compound	space group	case	method	remark	result	measured
SrMg2Sb2O8	P-3	-	optB88-vdW	doubtful	direction-averaged hole mass mh (harmonic mean) 6.668 m_e	-
Nb2NiPt	C2/m	-	r2SCAN meta-GGA	-	average distance from Pt to its 12 nearest neighbors 2.783 Å; average distance from Ni to its 12 nearest neighbors 2.773 Å	-
orthorhombic BaCu2Se2	-	-	HSE06 hybrid DFT	-	calculated direct gap Eg,dir 1.730 eV	band gap 1.63 eV (diffuse reflectance)
half-Heusler ZrNiBi	-	iron incorporated on the nickel sublattice, substituted fraction x = 1/8	r2SCAN meta-GGA	-	D(E) averaged from about 0.4 eV below to about 0.4 eV above EF 0.555 states/eV per atom	-
Ba2TeS4	P21/m	chlorine incorporated on the sulfur sublattice (site 1 of 3), substituted fraction x = 1/16	BLYP	doubtful: the moment doesn't fit the electron count, so bands are partly filled on this k-mesh	calculated widest band gap in the vicinity of the Fermi level 1.274 eV; calculated energy gap between occupied and unoccupied states 0.000 eV	-
In4AlSb5	I-4	neutral In interstitial, 40-atom cell, from the pure elements	HSE06 hybrid DFT	doubtful: it includes the strain energy of another functional's geometry	formation energy 1.85 eV	-
Co2Pd2Ni5	C2/m	(100) surface, 10.2 Å film	PBEsol+DMFT	-	largest lasting magnetic moment of any d shell in the paramagnetic regime 1.889 μ_B; largest instantaneous d-shell moment m_inst 1.964 μ_B	-
K3NbSe2Te2 (110) surface	Fmm2	d_slab = 12.1 Å	r2SCAN meta-GGA	-	CBM depth below vacuum 3.69 eV	-